| Compound | Space group | Case | Theory | Remark | Result | lab value |
|---|---|---|---|---|---|---|
| c-boron monophosphide | - | Cl_i, net charge +1 e | DFT (PBEsol) | from a small supercell, whose images affect the defect strongly | on-site force constant of Cl along the softest direction 3.2 eV/Å²; intermediate principal value of the onsite force-constant tensor Φ_ii of the chlorine atom 16.3 eV/Å²; largest eigenvalue of the on-site force-constant matrix of Cl 42.9 eV/Å² | - |
| Pt(110)/P21/c-Hf0.5Zr0.5O2(001)/Pt(110) heterostructure in short circuit | - | 8 cation planes thick, ordered alloy, clamped to the polar phase's lattice, twofold axis a along the polar phase's long axis, fcc Pt strained to fit the film, abrupt single-domain model, at the narrower of its two interfaces | r²SCAN+rVV10 | not checked against measurements; the electrode is strained by up to 5.7%; an electrode reconstructed | interlayer spacing between the last cation layer of the film and the first electrode layer 2.57 Å; corrugation of the electrode plane nearest the film 0.90 Å; areal Bader charge density of the nearer half of the electrode -0.54 e/nm²; mean QTAIM charge of the outermost O atoms in the film -1.15 e; maximum vertical offset Δz of the film's O from its outermost cations (positive toward the electrode) 1.19 Å | - |
| Al(CH3)3 adsorbed on Al-terminated γ-TiAl(110) precovered with 17.5 Al per nm² | - | in-plane cell area 1.37 nm² | RPBE//rev-vdW-DF2 | the same calculation in rev-vdW-DF2 missed its lab check on clean surfaces; an adsorbed state may be short-lived | adsorption energy E_ads (negative = bound) -0.08 eV; adsorption energy penalty vs. the clean surface (positive = weaker binding) 0.07 eV | - |
| the gas-phase abstraction Cu(hfac)(cod) + H → Cu(cyclo[CH2CH2CHCHCH2CHCHCH])(hfac) + H2 | - | cod: 1,5-cyclooctadiene, hfac: hexafluoroacetylacetonate | ωB97X-D3(BJ) | - | q_Cu (Hirshfeld, product 1) 0.44 e; d(H–H) of the new bond in the second product 0.76 Å; bond order (Mayer) of the H-H bond created in the second product 1.00 | - |
| RuSi (ruthenium monosilicide) | Pm-3m, No. 221 | vacancy-mediated migration of vanadium, substituting for Si, as a complex with a vacant Si site | optB86b-vdW on r²SCAN geometries | not checked against measurements; the lone guest isn't fully relaxed; a moment differs between the k-meshes | solute–vacancy binding energy (positive = attractive) 0.14 eV | - |
| short-circuited Cr(001)/BaTiO3(001)/Cr(001) capacitor with a tetragonal P4mm film | - | 16 cation planes thick, ending in TiO2 below and BaO above, bcc Cr strained to fit the film, abrupt single-domain model, polarized away from the top interface, reached by spontaneous reversal from the opposite polarity | r²SCAN+rVV10 | the same calculation in HSE06 missed its lab check; carriers spilled into the film in r2SCAN+rVV10, so barriers and fields reflect a pinned band edge, not the interface; electrons in the film probably pin an interface's barrier | Φ_n (P pointing away from the interface) -0.49 eV; E_C − E_F at the interface that the polarisation points towards 0.03 eV; hole barrier height for polarization directed away from the interface 2.72 eV; Φ_p (P pointing toward the interface) 2.20 eV | - |
| amorphous InGaZnO4 capped with amorphous Al2O3 | - | added Sn atom (bonded to 6 O at 2.01 to 2.14 Å; 3.0 Å into the amorphous InGaZnO4 from the interface) at Sn on Ga's site with added F (charge 0; 2.8 Å into the amorphous InGaZnO4 from the interface) in a stack | PBEsol ΔSCF on HSE06 geometries | atoms' shifts narrowly missed their lab check; one small model of the interface; includes a wider rearrangement of the stack | Sn 3d5/2 core-electron binding energy (CEBE) relative to E_v of amorphous InGaZnO4, after one-point calibration to experiment 484.89 eV | - |
| TiO2 (anatase, 12 f.u.) with Ti partially replaced by 4 Zn and 8 Sb | - | lowest in energy of the configurations sampled, Cm structure relaxed to zero stress, undistorted anatase axes a ≤ b | DFT (LDA) | not checked against measurements | a-axis length 3.905 Å; lattice parameter b 3.922 Å; length of lattice vector c 9.804 Å; V_f.u. 37.55 Å^3; largest cell-angle deviation Δθ_max from 90° 0.2 degrees | - |
| reaction Ir(EtCp)(chd)* + O* → Ir(cyclo[CH2CHCHCHCHCH])(EtCp)* + OH* on Ir(111) | - | chd: 1,3-cyclohexadiene | harmonic transition-state theory on optB88-vdW//rev-vdW-DF2 | the same calculation in rev-vdW-DF2 missed its lab check on barriers; an adsorbate's ring lies on the surface, and has nearly left its metal | log10 of the backward rate constant in site⁻¹ s⁻¹ at 300 °C and unit coverages -15.4 | - |
| single Ca atom on freestanding 1H-MoSe2 monolayer with two adjacent Se column vacancies (four Se atoms missing) | - | - | RPBE on r²SCAN+rVV10 geometries | not checked against measurements; assumes that the spin changes freely; leaving the opening costs more | barrier to cross the sheet from its landing position 1.36 eV | - |
| hexagonal lanthanum(III) oxide | - | (Y_La + V_O) complex, ground-state structure at each charge state q | DFT (r2SCAN) | its two charges lie on unlike sites or axes; not checked against measurements | (+2/+1) charge transition level above the VBM 3.20 eV; d(E_T − E_V)/dp, +2/+1 level 3 meV/GPa; linear pressure coefficient of E_CBM − ε(+2/+1) -1 meV/GPa | - |
| bare W(110) slab | - | C atom (bonded to H, N and C, and to W of the surface; one of 2 alike) of intact adsorbed imidazole, adsorbed at an areal density of 0.88/nm² | r²SCAN ΔSCF on r²SCAN+rVV10 geometries | not checked against measurements | core-level C 1s binding-energy shift (relative to C bonded to H, C and N in gaseous imidazole, a mean over 2 such atoms, after adding the adsorbate-free surface's work function) -1.48 eV; initial-state part of the C 1s shift (relative to C bonded to H, C and N in gaseous imidazole, a mean over 2 such atoms, after adding the adsorbate-free surface's work function) 1.86 eV; final-state (screening) part of the C 1s shift (relative to C bonded to H, C and N in gaseous imidazole, a mean over 2 such atoms, after adding the adsorbate-free surface's work function) -3.34 eV | - |
| bare Pt(111) | - | C atom (in C2H5Zn; bonded to 3 H and C) of the adsorbed product of the step ZnEt2 → ZnEt* + Et*, coverage 0.94 per nm² | PBEsol ΔSCF on r²SCAN+rVV10 geometries | not checked against measurements; the program warned about the relaxation's electronic state; the product may have lower forms | C 1s CLS (reference: C bonded to 3 H and C in gas-phase Et2Zn, work function φ of the adsorbate-free surface added) -0.90 eV | - |
| zirconium-doped wurtzite ZnO (2.08% of the cation sites) with 2.08% compensating cation vacancies | - | fully relaxed Zn46ZrO48 supercell, one special quasi-random structure | DFT (r2SCAN) | not checked against measurements | longitudinal sound velocity v_33^D 6.18 km/s | - |
| rutile titania | - | Mn_Ti, charge +1, spin 2, about C1 symmetry, nucleus: O with 1 Mn at 1.96 Å and 2 Ti at 2.19 Å, 1.96 Å from the atom with the most spin | r²SCAN on HSE06 geometries | a lower, rearranged state exists; in a test radical the isotropic part was over 25% off the all-electron value | ¹⁷O isotropic hyperfine coupling constant -21.5 MHz; axial component of the ¹⁷O hyperfine tensor, (A∥ − A_iso)/2 -27.0 MHz | - |
| bare copper (111) substrate | - | band of the bend of NH bonded to C and two Cu (the highest in wavenumber of 4 such; one mode per cell) at the reacting site after the step aniline → NHPh* + H* (aniline dissociates at a bond to H), in-plane cell area of 0.9 nm² | r²SCAN+rVV10 | not checked against measurements; the product may have lower forms | surface-normal component of the infrared intensity per cell 7.2 km/mol | - |
| reaction Ni(iPr-dad)2* → Ni(CH3CH(CH3)NCHCHNC(CH3)CH3)(iPr-dad)* + H* on Al/Ni-terminated NiAl(110) precovered with 4.9 C2H5 per nm² | - | 1.64 nm² cell, iPr-dad: 1,4-diisopropyl-1,4-diazabutadiene | harmonic transition-state theory on rev-vdW-DF2 | this method missed its lab check on clean surfaces' barriers; the barrier may be too high, as the path starts above the reactants' lowest state; may be too fast, as any rise to the separated fragments isn't counted | base-10 logarithm of the forward reaction rate constant in s⁻¹ at 200 °C -2.1; base-10 logarithm of the forward reaction rate constant in s⁻¹ at 300 °C 0.5; base-10 logarithm of the forward reaction rate constant in s⁻¹ at 400 °C 2.4; log10 of the reactive uptake coefficient at 300 °C, excluding site blocking by the layer -12.6 | - |
| elementary step Al(N(CH3)2)2(C5H5)* → Al(N(CH3)2)2* + C5H5* over RuAl(110) with mixed Al/Ru termination | - | - | harmonic transition-state theory on RPBE//rev-vdW-DF2 | - | log10 of the backward rate constant in site⁻¹ s⁻¹ at 300 °C and unit coverages 6.9; log10 of the reactive sticking probability at 300 °C -1.2 | - |
| bare rutile SnO2(110) | - | ordered monolayer of the amine C10H6F17N (R-NH2 → RNH2*, R = 1H,1H,2H,2H-perfluorodecyl), 1.86 molecules per nm², 2 per cell | BEEF-vdW on rev-vdW-DF2 geometries | this kind of calculation missed its lab check; sensitive to the slab's thickness; such changes were mostly too negative | work function change upon coating (vacuum level shift, no band bending) -1.29 eV | - |
| free-standing rock-salt (Fm-3m) GaN(100) slab with 8 cation layers | - | cell: 2×2, cell area: 36 Å², H2O uptake: 3 per face per cell | one-shot HSE06 on r²SCAN+rVV10 orbitals and geometries | not checked against measurements; it may have no barrier to the lower form; sensitive to the arrangement of H; only metastable; the k-mesh can miss a band edge | bulk-referenced electron affinity (average of the two surfaces) 3.48 eV | - |
| Mo2C (molybdenum hemicarbide) | Pbcn, No. 60 | lanthanum impurity atoms dissolved, chemical potentials bounded by the elemental phases or spontaneous vacancy formation, competing compounds not considered | DFT (r2SCAN) | this method missed its lab check | equilibrium E_a for Mo-vacancy-assisted diffusion from the ground-state site, Mo-rich 4.31 eV; equilibrium activation energy for diffusion by the Mo vacancy mechanism, relative to its most stable site (C-rich limit) 4.05 eV | - |
| gas-phase proton-transfer reaction SiHCl3 + HBr → SiBrCl3 + H2 | - | - | r²SCAN-D4//ωB97X-D3(BJ) | the same calculation in ωB97M-V missed its lab check on activation energies | activation enthalpy at 298 K relative to the separated reactants on the singlet surface 153.2 kJ mol⁻¹ | - |
| isolated Cu adatom at the A step of stepped Zn(0001) (square microfacet) | - | - | transition-state theory on PBEsol with r²SCAN+rVV10's prefactor | the same calculation in r2SCAN+rVV10 missed its lab check on barriers; the adatom is metastable, as it's lower once it enters or rearranges the surface; only a scale, as the barrier is under 3 kT | exchange rate per path for step descent at 25 °C 1.6e+12 s⁻¹; exchange rate per path for step descent at 100 °C 1.7e+12 s⁻¹; exchange rate per path for step descent at 250 °C 1.8e+12 s⁻¹; exchange rate per path for step descent at 400 °C 1.8e+12 s⁻¹ | - |
| Sc3OsC4 | Immm, No. 71 | - | RPBE | the lattice has imaginary phonons at 295 K in one or more functionals | cell length a 3.3875 Å; lattice parameter b 4.4988 Å; length of lattice vector c 12.4575 Å | a = 3.328, b = 4.48, c = 12.359 Å (powder X-ray diffraction, on the paper's own axes) |